DFT (LDA) run on Be₆CdHgTe₈ (F4̄3m, no. 216) finished: calculated band gap = 1.17 eV
DFT-HSE06 run on Hf6CoSe2 (P-62m) finished: calculated band gap = 0.00 eV
PBEsol+D3(BJ) run on CuGaS₂ (copper gallium disulfide) (F4̄3m, no. 216) finished: calculated band gap = 0.00 eV [experiment: CuGaS2 (I-42d): band gap = 2.4 eV]
DFT (LDA) run on L12 FePt3 (Pm-3m) (remark: not the ground state) finished: calculated band gap = 0.00 eV
DFT-HSE06 run on Ag₂ZnBr₂I₂ (P1, no. 1) finished: calculated band gap = 3.20 eV
DFT-HSE06 run on BaCu₄As₂ (R3̄m, no. 166) finished: calculated band gap = 0.00 eV
r2SCAN+rVV10 run on BN (boron nitride) (P6̄m2, no. 187), uniaxial strain ∥ [11̄00]: +3% finished: calculated band gap = 4.72 eV [experiment: unstrained BN (P-6m2): optical gap = 6.04 eV (deep-UV cryogenic micro-photoluminescence of the exciton)]
DD-PBE0 run on CsGeSbI₆ (P312, no. 149) finished: calculated band gap = 3.47 eV